hybrid DFT (HSE06) predicts that Ba2Ga2O5 [Pbca] has a calculated minimum direct band gap of 4.83 eV. hybrid DFT (HSE06) gives α-Al2O3 [R-3c] a calculated minimum direct band gap of 8.14 eV. In experiments on it, the band gap is 8.7 eV (α, single crystal). hybrid DFT (HSE06) predicts that BiLaTe [Pnma] has a calculated minimum direct band gap of 0.75 eV. hybrid DFT (HSE06) predicts that Be2N3P [Cmc21] has a calculated minimum direct band gap of 6.47 eV. hybrid DFT (HSE06) gives beta-O5V2 [P21/m] a calculated minimum direct band gap of 3.22 eV. In the lab, O5V2 (Pmmn) shows a smallest direct gap of 2.3 eV (powder, diffuse reflectance). hybrid DFT (HSE06) predicts that K2WO4 [C2/m] has a calculated minimum direct band gap of 6.40 eV. hybrid DFT (HSE06) gives La2MgMnO6 [R-3] a calculated minimum direct band gap of 4.22 eV. hybrid DFT (HSE06) gives thortveitite-type Mg2O7P2 a calculated minimum direct band gap of 7.80 eV. hybrid DFT (HSE06) gives SeZn [P63mc] a calculated minimum direct band gap of 2.34 eV, a mass density of 5.17 g/cm³ and an energy above the convex hull of competing phases of -539 meV per atom. Experiment gives SeZn (F-43m) a band gap of 2.7 eV (p-type). Experiment gives SeZn (cubic, F-43m) a density of 5.26 g/cm³. hybrid DFT (HSE06) gives Ag2HgSe3SiTe [Cm] a calculated minimum direct band gap of 0.86 eV. HSEsol gives Ag2CdSnTe4 [I-4] a calculated minimum direct band gap of 0.77 eV, a calculated Eg^SOC of 0.52 eV, a mass density of 6.07 g/cm³ and an energy above the convex hull of competing phases of -12 meV per atom. hybrid DFT (HSE06) gives PaVO5 [Pbcm] a calculated minimum direct band gap of 3.19 eV, a mass density of 6.44 g/cm³ and an energy above the convex hull of competing phases of 22 meV per atom. hybrid DFT (HSE06) gives LiHgI3 [Cmc21] a calculated minimum direct band gap of 2.71 eV and a calculated Eg^SOC of 2.37 eV. hybrid DFT (HSE06) gives Li2CdCl4 [Imma] a calculated minimum direct band gap of 5.14 eV, a calculated Eg^SOC of 5.13 eV, a mass density of 2.92 g/cm³ and an energy above the convex hull of competing phases of 9 meV per atom. hybrid DFT (HSE06) predicts that MgAu2GeSe4 [I-4] has a calculated minimum direct band gap of 0.51 eV. hybrid DFT (HSE06) predicts that GeIn2Se [I-42d] has a calculated minimum direct band gap of 0.39 eV, a calculated Eg^SOC of 0.30 eV, a mass density of 5.33 g/cm³ and an energy above the convex hull of competing phases of 20 meV per atom.